Computed values

| crystal | symmetry | case | method | remark | result | measured |
|---|---|---|---|---|---|---|
| Cd4ZnO5 | R3m | - | WC | doubtful: it includes the strain energy of another functional's geometry | E_f -1.04 eV/atom | - |
| Re2 Se5 Ta2 Te3 | P3m1 | - | rev-vdW-DF2 | - | average volume per atom 23.0 Å3/atom | - |
| Fe1 Ni2 Pt2 Si2 | C2/m | FM configuration | hybrid DFT (HSE06) | doubtful: the cells may be in different spin or electronic states, so their differences needn't come from the stated change | maximum atom-resolved spin moment 3.015 Bohr magnetons | - |
| Cu4 Sc1 Zr3 | P4/mmm | - | DFT-LDA | - | calculated electronic band gap 0.00 eV | - |
| Mg2 Nb1 O3 | C2/m | - | PBEsol+DMFT | - | highest long-lived on-site d-electron moment in the paramagnetic (PM) phase 1.024 Bohr magnetons; largest unscreened (instantaneous) d-shell local moment 1.797 Bohr magnetons; quasiparticle mass enhancement factor m*/m_b 2.941 | - |
| As4 Pt4 Zr3 | I-42m | in the unit cell of Zr3Pt4Sb4 | hybrid DFT (HSE06) | - | calculated E_g (direct) 0.735 eV | - |
| Au2 Pb1 Se4 Si1 | I222 | - | MACE-MPA-0 (machine-learned potential) | - | E_f -0.30 eV/atom | - |
| C1 Cd1 Ti2 | R-3m | - | PET-OMat-S (machine-learned potential) | - | C44 46.25 GPa; ν_VRH 0.254; longitudinal sound velocity v_l (polycrystalline) 5.798 km s⁻¹; transverse elastic wave velocity in the polycrystal 3.330 km s⁻¹; elastic Debye temperature θ_D 444.9 K | - |
| F7 K1 Mn2 | Cmmm | - | r2SCAN+rVV10 | doubtful: it includes the strain energy of another functional's geometry | E_f -2.91 eV/atom | - |
| Lu1 Mg2 O6 W1 | C2/m | - | DFT (PBEsol) | - | average volume per atom 11.6 Å3/atom | - |
| As2 In5 Sb3 | R3m | - | DFT (r2SCAN) | - | E_f -0.28 eV/atom | - |
| Co2 Fe2 Ni3 | Cm | - | EAM (force field) | - | arithmetic mean of the Voigt and Reuss shear moduli 59.88 GPa; E_VRH 159.5 GPa; ν_VRH 0.332; longitudinal sound velocity v_l (polycrystalline) 5.255 km s⁻¹; transverse elastic wave velocity in the polycrystal 2.636 km s⁻¹; elastic Debye temperature θ_D 393.8 K | - |
| Ag1 Rh1 Si2 | P21/m | - | DFT-LDA | - | N(E) within ~0.2 eV of E_F 0.275 states/eV per atom | - |
| Br3 I3 K2 S1 | Fmm2 | - | hybrid DFT (HSE06) | - | calculated electronic band gap 1.52 eV | - |
| Ga1 Mg7 | P-6m2 | - | MACE-MPA-0 (machine-learned potential) | - | E_f -0.03 eV/atom | - |
| InGaN2 | P-3m1 | on the lattice of InAlN2 | HISS | - | calculated E_g (direct) 2.794 eV; hole effective mass m_h* harmonically averaged over directions 0.572 m0 | In0.5Ga0.5N (alloy, wurtzite, P63mc): band gap 1.75 eV (film, 295 K, optical absorption) |
| Ag1 Ba1 Ga3 | I4mm | - | RPA@r2SCAN | doubtful: it includes the strain energy of another functional's geometry | E_f -0.38 eV/atom | - |
| MnSi | Pm-3m | - | revTPSS | - | E_f -0.50 eV/atom | MnSi (P213): formation enthalpy -60 kJ/mol |
| C4H12Pb | Pnma | - | HSE06+D3(BJ) | - | electron effective mass 0.57 m0 | - |
| L12 PtNi3 | - | spin-paired calculation | HSEsol | doubtful: it includes the strain energy of another functional's geometry | total energy minus that of the run with ferromagnetic starting moments 365.6 meV per Ni atom | - |
| Al1 Hg7 | Fm-3m | - | hybrid DFT (HSE06) | - | N(E) within ~0.2 eV of E_F 0.283 states/eV per atom | - |
| In2 Se1 Sn1 | Pmm2 | - | DFT (PBEsol) | - | ΔE relative to the I-42d configuration 34.20 meV atom⁻¹ | - |
| Nb1 Pd1 Si1 | Pnma | +2.4% (010) biaxial strain | r2SCAN+SOC | - | N(E) within ~0.4 eV of E_F 0.521 states/eV per atom | - |
| L12 Ni3In | - | - | HISS | - | magnetic moment 0.34 μ_B/atom | - |